Computed values

Compound & Space group & Theory & Atomic volume [Å^3/atom] & experimental value \\
\hline
Cu$_{2}$ZnAs$_{2}$ & Cmcm & r2SCAN+rVV10 & 16.9 & - \\
BaNi$_{2}$Ge & Pmmn & r2SCAN & 20.5 & - \\
MnBi$_{2}$ & P-3m1 & r2SCAN+rVV10 & 26.6 & - \\
BiNb$_{2}$O$_{7}$ & Pc & r2SCAN+rVV10 & 12.5 & - \\
Sr$_{3}$ScTiO$_{6}$ & R-3c & r2SCANh & 13.7 & - \\
Mo$_{3}$N$_{2}$H & P6$_{3}$/mmc & r2SCAN & 9.5 & - \\
TaFeAl$_{2}$ & Pnma & r2SCAN & 14.4 & - \\
SrAgAl & Pmma & r2SCAN & 25.3 & - \\
Pt$_{3}$P$_{7}$ & R-3 & r2SCAN+rVV10 & 17.6 & - \\
Ti6Mn23 & Fm-3m & r2SCAN & 14.4 & - \\
V$_{3}$Mn & R-3m & r2SCAN & 13.0 & - \\
KAlBi & Amm2 & r2SCAN & 35.7 & - \\
ZnGe$_{3}$Sb$_{2}$ & Pmma & r2SCAN+rVV10 & 26.2 & - \\
monoclinic Cr$_{3}$S$_{4}$ & - & r2SCAN & 16.7 & volume 15.71 Å³/atom (diffraction) \\
TlSbTe2 & R-3m & r2SCAN+rVV10 & 33.3 & volume 32.93 Å³/atom (diffraction) \\
Gd$_{3}$O$_{4}$ & P-3m1 & r2SCAN & 15.3 & - \\